compound; symmetry; system; functional; remark; result; measured
Cd1 Hg1 S4 Zn2; No. 160; uniaxial [11-20] strain of -4.5%; HSE06; -; theoretical bandgap 1.50 eV; -
As4 Ga2 In3 Sb1; No. 160; biaxial ε∥ = -1%, (0001) plane; HSE06; -; mean atomic volume 27.1 Å³ per atom; -
chalcopyrite AgGaS2; -; -; GW (G0W0@r²SCAN); -; theoretical bandgap 2.27 eV; band gap = 2.76 eV (chalcopyrite)
B2 Ru1; No. 59; -; r²SCAN; -; mean atomic volume 9.0 Å³ per atom; volume = 8.97 Å³/atom (diffraction)
Fe1 Mn2 Sn1; No. 216; -; r²SCAN; -; "near-Fermi-level density of states (DOS, window half-width ≈ 0.2 eV) 1.096 states/eV per atom; Fermi velocity averaged over the Fermi surface 2.579 10⁵ m/s; near-EF spin polarization -63.09 %; maximum local spin moment 3.655 μB"; -
Cd1 La2 Y1; No. 123; -; WC; -; Fermi velocity averaged over the Fermi surface 2.685 10⁵ m/s; -
Ag1 La2 Ni1; No. 160; -; r²SCAN; -; "near-Fermi-level density of states (DOS, window half-width ≈ 0.2 eV) 0.806 states/eV per atom; Fermi velocity averaged over the Fermi surface 3.068 10⁵ m/s"; -
Sc2ZrMg; Pmm2; -; PBEsol; -; electron-phonon resistivity at 300 K 79.3 uOhm cm; -
Ca1 H4 Na1 Rb1; No. 107; -; rev-vdW-DF2; -; formation enthalpy -0.32 eV/atom; -
As2 Bi4 Se3; No. 164; uniaxial [1-100] strain of -1%; HSE06+D3; without LO-TO splitting; highest phonon wavenumber at q = 0 (without LO–TO splitting) 187 cm-1; -
B2 Ca1 Hf1 O6; No. 167; -; rev-vdW-DF2; -; theoretical bandgap 5.13 eV; -
F5 Li2 Mo1 O1; No. 8; -; r²SCAN; -; "length of lattice vector a 4.894 Å; cell parameter along the b axis 8.583 Å; lattice parameter c 4.518 Å; crystallographic density Dx 3.865 g/cc; mean NN distance 1.894 Å; β (conventional cell) 90.17 °"; -
Cd2 Ga1 Zr1; No. 139; -; PET-OMAD-S (machine-learned potential); -; "elastic stiffness coefficient c44 22.84 GPa; Poisson's ratio from the Hill-averaged bulk and shear moduli 0.405"; -
Sn2Se3; P-3m1; -; optB88-vdW; -; near-Fermi-level density of states (DOS, window half-width ≈ 0.2 eV) 0.475 states/eV per atom; -
Hf2 N4 Ti1 Zr1; No. 187; -; r²SCAN+D3(BJ)-ATM+SOC; -; mean atomic volume 11.1 Å³ per atom; -
Hf3SnO8; P-43m; -; r²SCAN; -; "crystallographic density Dx 9.899 g/cc; mean NN distance 2.055 Å; length of lattice vector a 5.081 Å; ⟨d⟩ from the Sn site to its 4 NNs 1.974 Å"; -